Computed values

With DFT-r2SCAN, we obtain for HgAu2GeS3Se (space group Cm) a V/N of 24.3 A^3/atom.
With PET-OMat-S (machine-learned potential), we obtain for Cr5Ni (space group Cmmm) a V/N of 11.5 A^3/atom.
Calculations on the hafnium tantalum vanadium sulfide Hf2TaVS8 (space group P3m1) with rVV10 yield a V/N of 20.9 A^3/atom.
Calculations on YScZnIn (space group F-43m) with DFT-r2SCAN yield a V/N of 22.6 A^3/atom.
With MACE-MPA-0 (machine-learned potential), we obtain for the Ba-Zn-Al compound BaZn2Al (space group Cmcm) a V/N of 25.4 A^3/atom.
With DFT-PBEsol, we obtain for the Ta-Ni-Ga compound TaNiGa (space group P-62m) a V/N of 13.9 A^3/atom.
Calculations on TiSiO4 (space group Pmmm) with rigid-ion Morse (force field) yield a V/N of 9.4 A^3/atom.
With BEEF-vdW, we obtain for BaZn2Bi2 (space group I4/mmm) (+0.5% uniaxial strain along [110]) a V/N of 30.1 A^3/atom.
With SOGGA, we obtain for the Mg-Zn-Al compound Mg2ZnAl (space group Amm2) a V/N of 18.4 A^3/atom.
With DFT-r2SCAN, we obtain for CaSrBa2P2O (space group Cmcm) a V/N of 27.2 A^3/atom.
Calculations on the Hf-Pt-Ni-Al compound Hf2PtNi3Al2 (space group P3m1) with MACE-MPA-0 (machine-learned potential) yield a V/N of 15.2 A^3/atom.
With DFT-PBEsol, we obtain for Ta3Ir3Cu4 (space group P3m1) a V/N of 14.3 A^3/atom.
Calculations on In4NSb3 (space group Pmm2) with BEEF-vdW yield a V/N of 30.9 A^3/atom.
With DFT-PBEsol, we obtain for ErPt3 (space group Pm-3m) a V/N of 16.6 A^3/atom. Experimentally, ErPt3 (Pm-3m) has a volume of 16.63 Å³/atom (diffraction).
Calculations on alpha-B (space group R-3m) ((11-20) plane strained biaxially by +0.8%) with DFT-HSE06 yield a V/N of 7.2 A^3/atom. When unstrained B (R-3m) is measured, the volume is 7.32 Å³/atom (diffraction).
With SevenNet-l3i5 (machine-learned potential), we obtain for the Li-Mn-Pd compound Li4MnPd5 (space group P4/mmm) (remark: not the ground state) a V/N of 13.8 A^3/atom.
With PET-OMat-S (machine-learned potential), we obtain for the Ru-Cu-Al compound RuCu3Al5 (space group I-4m2) (under uniaxial strain of -1.2% in the [100] direction) a V/N of 15.7 A^3/atom.
Calculations on the Ta-Mo-Ru-Ni compound TaMoRuNi5 (space group Pmm2) with DFT-PBEsol yield a V/N of 12.2 A^3/atom.
With DFT (LDA), we obtain for CCl3F3Sn (space group C2/m) a V/N of 20.8 A^3/atom.
With DFT-r2SCAN, we obtain for the tin gallium oxide SnGa4O7 (space group Pc) a V/N of 14.1 A^3/atom.
Calculations on the Nb-Ta-Pt-Al compound NbTa4PtAl2 (space group Pm) with rVV10 yield a V/N of 17.3 A^3/atom.
With DFT-PBEsol, we obtain for CuAu-type InCuSe2 a V/N of 24.1 A^3/atom. In the lab, InCuSe2 (I-42d) shows a volume of 24.29 Å³/atom (diffraction).
With DFT-r2SCAN, we obtain for the Hf-Pt-Pd compound Hf4PtPd (space group P4/mmm) ((001) plane strained biaxially by -0.75%) a V/N of 19.1 A^3/atom.
With rev-vdW-DF2, we obtain for the rubidium lithium selenide RbLiSe (space group P4/nmm) (under uniaxial strain of -1.2% in the [100] direction) a V/N of 26.7 A^3/atom.